DFT results

AgMnO₂ (P6₃/mmc), using the AgNiO₂ cell parameters by GGA-PBEsol → calculated band gap 0.00 eV [experiment: unstrained AgMnO2 (C2/m): band gap 1.43 eV (powder, indirect optical transition)]
Ga₃Al₃As₃Bi₂Sb (Cm) by MS2 → calculated band gap 0.00 eV
TaTiRu₃Co₃ (P4mm), ε_biax = -1% in the (001) plane by r²SCAN → calculated band gap 0.00 eV
W3MoS3Se5 (P3m1) by GGA-PBE → calculated band gap 0.37 eV
Sn₂STe, 2D sheet, +1% equibiaxial in-plane strain by HSE06@PBE → calculated band gap 0.87 eV
WSeTe (P6₃mc), -1% axial strain in the [112̄0] direction by HSE06@PBE → calculated band gap 1.05 eV
GeSi₃O₈ (C2), ε_biax = +1% in the (001) plane by r²SCAN → calculated band gap 5.52 eV
TiSiO₄ (F4̄3m) by GGA-PBE → calculated band gap 4.13 eV
Pb₃Sn₂S₂Se₃ (R3m), ε_biax = +1.5% in the (001) plane by PBE0 (remark: doubtful: the step to a band edge, which was taken from another method's bands, may not hold here) → calculated band gap 0.68 eV
cubic BAs (F4̄3m) by HSE03 → calculated band gap 1.67 eV [experiment: band gap 1.82 eV (zincblende)]
Pb₄SeTe₃ (C2/m) by HSE06@PBE → calculated band gap 1.01 eV
GaBAs₂ (R3m) by HSE06 → calculated band gap 0.93 eV
Bi₃Se₄ (R3̄m) by LDA → calculated band gap 0.00 eV
Na3LiZn2S4 (Imm2), at 5 GPa by LDA → calculated band gap 1.58 eV
Ga (Cmce) by r2SCAN+D3(BJ) → calculated band gap 0.00 eV [experiment: band gap 0 eV (a metal, no gap)]
GeSiO4 (Cmmm) by GW (G0W0 from PBE) → calculated band gap 4.72 eV
zinc-blende SnGe, ε_biax = +3% in the (001) plane by RPBE → calculated band gap 0.00 eV
CuFeC2O6 (R-3), -0.75% biaxial strain in the (0001) plane by B3LYP → calculated band gap 0.87 eV
Cs₆CuAgO₂ (P6̄m2), ε_biax = -1% in the (0001) plane by TPSS → calculated band gap 1.61 eV
HfPd₃ (R3̄m) by r2SCAN+rVV10 → calculated band gap 0.00 eV
LaIn₆ (P4/nbm) by GGA-PBEsol → calculated band gap 0.00 eV
HfSn₅O₆ (P6̄) by GGA-PBE → calculated band gap 0.00 eV
PtZnO₂ (P4/nmm) by rev-vdW-DF2 → calculated band gap 0.77 eV
InAl₃P₂As₂ (Pmm2), biaxially strained by +3% in the (010) plane, cell otherwise fixed by PBE0@PBE → calculated band gap 2.50 eV
GeSb₂S₄ (R3m), +0.5% axial strain in the [0001] direction by LDA (remark: doubtful: the k-points may have missed a band edge, or a crossing of bands) → calculated band gap 0.22 eV
TaMoSe3Te, sheet by GGA-PBEsol → calculated band gap 0.00 eV
MgCdTe2 (P-4m2) by PBE+D3(BJ) → calculated band gap 1.52 eV
RbKNb2O6 (P4/mmm), +1.6% uniaxial strain along [001], other dimensions held by LDA → calculated band gap 1.30 eV
WMoS₂Se₂ (P3m1) by GFN1-xTB (tight binding) → calculated band gap 1.07 eV [experiment: WMoS2Se2 (alloy, P63/mmc): optical gap 1.74 eV (nanostructure, UV-Vis absorbance)]
PtIn4 (Im-3m) by r²SCAN → calculated band gap 0.00 eV
TiSi₃O₈ (I4̄2d), ordered variant in I4̄ by r²SCAN → calculated band gap 4.68 eV
ZrSiO₄ (F4̄3m) by LDA → calculated band gap 4.82 eV [experiment: ZrSiO4 (I41/amd): band gap 7.1 eV (estimate from synchrotron-excited luminescence spectra)]